Computed values

K2 Li2 Se1 Te1 (No. 99); r²SCAN+D3(BJ); average electron effective mass: 0.30 m_e
O6 Pb1 Ru1 Te1 (No. 149), -2% (0001) biaxial strain; r2SCAN meta-GGA; max. atomic spin moment ms: 1.255 μ_B; elastic strain energy: 10.26 meV/atom; mean in-plane stress (negative in compression): -5.781 GPa
Co2 Mn9 Pt1 (No. 164); DFT (PBEsol); average volume per atom: 10.7 Å³ per atom
Fe2 Mn1 N1 Zn1 (No. 123), +2% (110) biaxial strain; r2SCAN meta-GGA; average DOS within approximately ±0.2 eV of the Fermi level: 0.447 states/eV per atom; spin polarisation in the vicinity of the Fermi level: -66.61 %; max. atomic spin moment ms: 3.297 μ_B; elastic strain energy: 8.305 meV/atom; mean in-plane stress (negative in compression): 5.572 GPa
Al1 Ga1 P2 (No. 160); PET-OMat-S (machine-learned potential); average volume per atom: 20.9 Å³ per atom
Ge1 I2 Se1 Sr4 (No. 10); HSE06 hybrid DFT (remark: doubtful); hole effective mass mh* harmonically averaged over directions: 0.426 m_e
Zr3Ti3Ge2Si (P-62m); DFT (PBEsol); lowest zone-center optical phonon frequency (negative if imaginary): 142.8 1/cm; phonon resistivity ρph perpendicular to c at T = 300 K: 79.38 μΩ cm; phonon-limited resistivity along the c axis at 300 K: 22.12 μΩ cm; λ: 0.246; electron mean free path (EMFP) at 300 K: 5.913 nm
Fr1 Pd1 S2 (No. 63); r2SCAN meta-GGA; average volume per atom: 38.1 Å³ per atom
Ag2 Ge1 Mg1 Te4 (No. 121), fixed K2MgGeTe4 cell; HISS; calculated band gap: 0.73 eV
chalcopyrite CuGaS2; DFT-LDA; lowest zone-center optical phonon frequency (negative if imaginary): 88.78 1/cm
Ga1 In3 S4 Te2 (No. 8); DFT (PBEsol); average DOS within approximately ±0.2 eV of the Fermi level: 0.083 states/eV per atom
Mg3Zn2S4Te (P1); OFR2 (remark: doubtful: it includes the strain energy of another functional's geometry); ΔH_mix relative to Zn5S4Te (I-4) and Mg5S4Te (I-4): 18.75 meV/atom
Bi1 S2 Sb1 Te1 (No. 10); DFT-LDA; average electron effective mass: 0.12 m_e
high-pressure clinoenstatite (MgSiO3) (C2/c), -2.25% biaxial strain in the (001) plane; rigid-ion Morse (force field) (remark: doubtful: the cell's symmetry or starting geometry may have kept it from a lower structure); average volume per atom: 10.4 Å³ per atom; vs experimental value: unstrained MgSiO3 (Pbca): volume = 10.43 Å³/atom (diffraction)
Al4 Co4 Ge1 Si1 (No. 12); HSE06 hybrid DFT; average DOS within approximately ±0.4 eV of the Fermi level: 0.426 states/eV per atom
Cu1 Pd1 Sn8 (No. 21); optPBE-vdW; average DOS within approximately ±0.2 eV of the Fermi level: 0.450 states/eV per atom
Cu1 Ni2 Ta1 (No. 139); MACE-MPA-0 (machine-learned potential); lowest zone-center optical phonon frequency (negative if imaginary): 136.6 1/cm
TiTaSb (I4/mmm); HSE06 hybrid DFT; average DOS within approximately ±0.2 eV of the Fermi level: 0.413 states/eV per atom
MgLa2Hg3 (P4/mmm); HSEsol; average volume per atom: 25.4 Å³ per atom
Cs2Y2MgCdSe6 (Amm2); DFT (PBEsol); static relative permittivity: 12.1
Hf4 N3 (No. 139); DFT-LDA; average DOS within approximately ±0.2 eV of the Fermi level: 0.453 states/eV per atom
In1 Sc1 Se2 (No. 166); M06-2X; calculated smallest direct gap: 3.454 eV
Ca1 O1, +0.8% (111) biaxial strain; DFT (PBEsol); average volume per atom: 13.7 Å³ per atom; vs experimental value: unstrained Ca1 O1 (Fm-3m): volume = 13.95 Å³/atom (298 K, diffraction)
Ge2 Si2 Sn1 (No. 160); SevenNet-l3i5 (machine-learned potential); C44: 27.12 GPa; polycrystalline Poisson's ratio ν (Hill average): 0.290; empirically predicted hardness HV: 4.379 GPa; aggregate compressional wave velocity VP: 4.742 km s⁻¹; speed of sound (shear waves, polycrystal): 2.581 km s⁻¹; Debye temperature ΘD from the average sound velocity: 295.4 K
Mn1 Pt2 (No. 71); HSE12s (remark: not the ground state); calculated band gap: 0.00 eV
Mo5 W3 (No. 123); optB88-vdW (remark: doubtful); average DOS within approximately ±0.2 eV of the Fermi level: 0.520 states/eV per atom
O3 Sn1 Zn1 (No. 38); MACE-MPA-0 (machine-learned potential); average volume per atom: 17.3 Å³ per atom
Au, +3% (111) biaxial strain; N12; resistivity–mean free path product in the basal plane: 8.741 10⁻¹⁶ Ω m²; ρλ product along [001]: 8.453 10⁻¹⁶ Ω m²; mean in-plane stress (negative in compression): 3.980 GPa
Pb2 Si3 Sn3 (No. 38), at 1 GPa; HSE06 hybrid DFT; lowest zone-center optical phonon frequency (negative if imaginary): 21.65 1/cm
ε-Mn4N; DFT (PBEsol); magnetization M: 0.31 μB/atom; vs experimental value: saturation moment per atom = 0.234 μB (4.2 K, ferromagnetic component, neutron diffraction)
Mo6 Nb1 Ta1 (No. 123), +2% (100) biaxial strain; HSE06 hybrid DFT; lowest zone-center optical phonon frequency (negative if imaginary): 115.8 1/cm
H4 Rb4 S3 Te1 (No. 8); MACE-MPA-0+D3(BJ) (machine-learned potential) (remark: without LO-TO splitting); highest Γ-point phonon frequency: 4101 1/cm